Simulation summary

Task: estimate the r²SCAN+D3(BJ) result for orthorhombic CdHgMg2S2Se2 (space group Pmm2, no. 25).
Answer: minimum optical phonon frequency ω_min at the Γ point (imaginary modes negative) 29.47 cm⁻¹, mean high-frequency relative permittivity 5.448 and mean long-wavelength refractive index 2.334

Task: estimate the PBEsol result for tetragonal HfYZn2 (space group P4/mmm, no. 123).
Answer: elastic Debye temperature θ_D 274.1 K

Q: What does HSEsol give for monoclinic As2Ba (space group P21/m, no. 11)?
A: The cell volume per atom is 27.9 Å³/atom.
Measurements on As2Ba (Pc) find a volume of 28.99 Å³/atom (diffraction).

Task: estimate the PBEsol result for Ti3NbB4 (space group Cm).
Answer: DOS within ~0.4 eV of E_F 0.486 states/eV per atom, Hill shear modulus 201.5 GPa, modulus of elasticity (Hill average) 469.2 GPa, highest zone-center phonon frequency of the computed cell 739.1 cm⁻¹, E_mix (ref. NbB and TiB, both Cmcm) -5.827 meV/atom and ν (Hill average) 0.164

Task: estimate the HSE06 result for tetragonal Ga3Rh2Ru (space group P4/mmm, no. 123).
Answer: DOS within ~0.4 eV of E_F 0.182 states/eV per atom

Task: estimate the PBEsol result for trigonal AlN3ScY (space group P3m1, no. 156) (uniaxial [1-100] strain of -1.6%).
Answer: cell volume per atom 11.2 Å³/atom

Task: estimate the optB88-vdW result for rhombohedral Nb2Ta2W3 (space group R-3m, no. 166) (remark: doubtful: it includes the strain energy of another functional's geometry).
Answer: E_f -0.05 eV atom⁻¹

Task: estimate the BEEF-vdW result for Ta3Nb3As3Sb2P (space group C2) (-0.75% biaxial strain in the (001) plane).
Answer: strain energy per atom 2.487 meV/atom and average in-plane stress (σ_xx + σ_yy)/2 (tensile > 0) -2.742 GPa